DFT results

* monoclinic mercuric molybdate [C2/c, no. 15], +2.4% uniaxial strain parallel to [100]: PET-OMat-S (machine-learned potential) volume 14.7 Å³/atom; vs measured: unstrained HgMoO4 (C2/c): volume = 13.58 Å³/atom (diffraction)
* SrAsH [P21/m], +0.8% biaxial strain in the (010) plane: HSE06 volume 22.6 Å³/atom
* orthorhombic Li4CuAsBrCl [Imm2, no. 44]: PBEsol volume 21.5 Å³/atom
* Y2CN2O2 [P63/mmc]: PBEsol volume 13.7 Å³/atom
* defect chalcopyrite mercury gallium sulfide: BEEF-vdW volume 24.0 Å³/atom; vs measured: volume = 22.21 Å³/atom (diffraction)
* tetragonal ordered Ba0.25Ca0.75Se [P4/mmm, no. 123]: PBEsol volume 28.2 Å³/atom
* SrNiRuGe2 [F222]: vdW-DF3-opt2 volume 18.3 Å³/atom
* rhombohedral ordered Zn0.2Cd0.8S0.4Se0.6 [R3m, no. 160], -1% isotropic strain within the (0001) plane: r2SCAN+rVV10 volume 25.5 Å³/atom
* hexagonal Ag4Pt2GaSi [P-6m2, no. 187]: PBEsol volume 16.7 Å³/atom
* rhombohedral LaIrCuZn [R3m, no. 160]: PBEsol+U volume 19.3 Å³/atom
* monoclinic ordered Cs1.5Rb0.5CuP [Pm, no. 6]: PBEsol volume 30.5 Å³/atom
* Na2LiAg3C6 [R32]: PET-MAD-S 1.6 (machine-learned potential) volume 19.9 Å³/atom
* LaYBiSe [Cm]: HSE06 volume 29.7 Å³/atom
* tetragonal Pd2Au2Zn [I4/mmm, no. 139]: r²SCAN volume 15.5 Å³/atom
* TiGe3Te8 [P2]: PBEsol volume 28.3 Å³/atom
* tetragonal BaAg2Sn2 [I4/mmm, no. 139]: r²SCAN volume 27.0 Å³/atom; vs measured: volume = 26.26 Å³/atom (diffraction)